First-principles data

Compound & Space group & Case & Theory & Remark & Result & experimental value \\
\hline
chalcopyrite silver gallium sulfide & I-42d & under uniaxial strain of +1.5% in the [001] direction, other dimensions fixed & r²SCAN & - & E(ε) − E(0) 1.190 meV/atom; uniaxial stress σ (positive in tension) 1.174 GPa & - \\
Ta3CN2 & Amm2 & - & GGA-PBEsol & - & λ 0.324; electron mean free path at 300 K 9.196 nm & - \\
HfTi2V6Mn3 & Immm & - & PET-OMat-S (machine-learned potential) & - & incompressibility 172 GPa & - \\
SrCaAuAs & F-43m & - & WC & - & theoretical VBM–CBM gap 0.35 eV & - \\
ZrNbN2 & P4/mmm & shear strain of +2.25% between the [110] and [001] directions & LDA & - & density of states within about 0.2 eV of the Fermi energy 0.438 states/eV per atom; average Fermi velocity 8.415 10⁵ m/s; E(ε) − E(0) 1.710 meV/atom; τ_shear 2.404 GPa & - \\
AlNi4Sb & F-43m & - & OFR2 & doubtful: it includes the strain energy of another functional's geometry & ΔEf -0.08 eV atom⁻¹ & - \\
1T-palladium diselenide & - & at 15 gigapascals & HSE06 & without LO-TO splitting & highest-frequency Γ mode without LO–TO splitting 266 cm^-1 & PdSe2 (orthorhombic puckered pentagonal layered, Pbca) at ambient pressure: highest zone-centre phonon 271.5 cm⁻¹ (300 K, Raman) \\
ordered In0.25Al0.75S & P6_3mc & - & HSE06+D3(BJ) & - & theoretical VBM–CBM gap 1.94 eV & - \\
Sc2YN3 & Immm & - & HSE06 & - & theoretical VBM–CBM gap 0.91 eV & - \\
ZnCd3O2S2 & C2 & - & r²SCAN+D3(BJ) & - & ΔEf -1.06 eV atom⁻¹ & - \\
Ag6Zn & C2/m & - & r²SCAN & - & min. optical phonon freq. at Γ (imag. as negative) 63.69 cm^-1 & - \\
SrCu2O2 & I4_1/amd & under uniaxial strain of +1.6% in the [110] direction, other dimensions fixed & GGA-PBEsol & - & static k value 15.5 & - \\